DFT results

LAK predicts that an isolated sheet of Sb2Te3 (R-3m, no. 166) (layer number N = 1) has a computed smallest valence-to-conduction band gap at the same k-point of 0.966 eV.
GGA-PBEsol predicts that ordered LiCl0.5Br0.5 (P4/mmm, no. 123) has a computed smallest valence-to-conduction band gap at the same k-point of 5.280 eV.
GGA-PBEsol gives an isolated sheet of Hf2S6Zr (C2/m, no. 12) (2 monolayers) a computed smallest valence-to-conduction band gap at the same k-point of 1.101 eV.
revPBE gives ordered Hf0.5Zr0.5O2(010) surface (Pmmn, no. 59) (film 3.6 angstroms in thickness) a computed smallest valence-to-conduction band gap at the same k-point of 3.760 eV.
GGA-PBE predicts that cotunnite-type F2Pb(010) surface (film 7.7 angstroms in thickness) has a computed smallest valence-to-conduction band gap at the same k-point of 4.401 eV. When bulk F2Pb (cubic, Fm-3m) is measured, the band gap is 5.0 eV.
PBE+D3 predicts that GaS (R-3m, no. 166) has a computed smallest valence-to-conduction band gap at the same k-point of 1.418 eV. In the lab, GaS (3-layer polytype, R-3m) shows a band gap of 2.55 eV (film, room-temperature photoluminescence).
HSE06@PBE gives an isolated sheet of Sb2Se3 (Pnma, no. 62) (2 monolayers) a computed smallest valence-to-conduction band gap at the same k-point of 1.333 eV. In the lab, bulk Sb2Se3 (Pnma) shows a smallest direct gap of 1.22 eV.
MS2 gives α-quartz O2Si (P3221, no. 154) a computed smallest valence-to-conduction band gap at the same k-point of 6.500 eV. Experiment gives O2Si (P42/mnm) an optical gap of 8.75 eV (single crystal, 290 K, optical absorption threshold).
HSE03 predicts that an isolated sheet of tetradymite-type Sb2SeTe2 (2 monolayers) has a computed smallest valence-to-conduction band gap at the same k-point of 0.590 eV. Measurements on bulk Sb2SeTe2 (R-3m) find a band gap of 0.34 eV (296 K, optical transmission).
PBE+D3(BJ) predicts that alpha-CuInSe2(110) surface (film 4.2 angstroms in thickness) has a computed smallest valence-to-conduction band gap at the same k-point of 1.357 eV. In experiments on bulk CuInSe2 (chalcopyrite, I-42d), the band gap is 1.02 eV.
RPBE gives AlGaO3(11-20) surface (R3c, no. 161) (film 7.3 angstroms in thickness) a computed smallest valence-to-conduction band gap at the same k-point of 2.345 eV. Experimentally, AlGaO3 (alloy, R-3c) has a band gap of 6.45 eV (film, XPS energy-loss onset).
HSEsol predicts that CuOSY (R3m, no. 160) has a computed smallest valence-to-conduction band gap at the same k-point of 2.156 eV.